Simulation summary

formula & space group & system & theory & mean atomic volume [Å³ per atom] & observed \\
\hline
orthorhombic Ba$_2$GdInSe$_5$ & Cmc2$_1$ & - & PBE+U & 31.0 & volume 29.57 Å³/atom (153 K, diffraction) \\
rhombohedral VW$_2$N$_3$ & R32 & ordered, space group R32, 42% unlike pairs & PET-OMAD-S (machine-learned potential) & 9.6 & - \\
A15 Nb$_3$Ga & - & - & PET-OMAD-S (machine-learned potential) & 16.8 & volume 17.21 Å³/atom (diffraction) \\
cubic titanium (Ti) & Fm$\bar{3}$m & - & PET-OMAD-S (machine-learned potential) & 16.7 & Ti (P63/mmc): volume 17.66 Å³/atom (diffraction) \\